PET-OMat-S (machine-learned potential) gives PNbO4 in Cmmm a volume per atom of 10 Å³/atom.

PET-OMat-S (machine-learned potential) gives CuMoN2 in P63/mmc a wavenumber of the lowest-lying optical phonon at the Brillouin zone centre (negative if imaginary) of -108.3 cm-1.

DFT-PBE gives B1 lithium bromide a calculated minimum direct energy gap of 4.932 eV. Experimentally, it has a band gap of 7.6 eV.

vdW-DF-cx predicts that MnCoB8 in P2/m (-1.5% biaxial strain in the (001) plane) has a net magnetic moment μ of 0.1 μB per atom.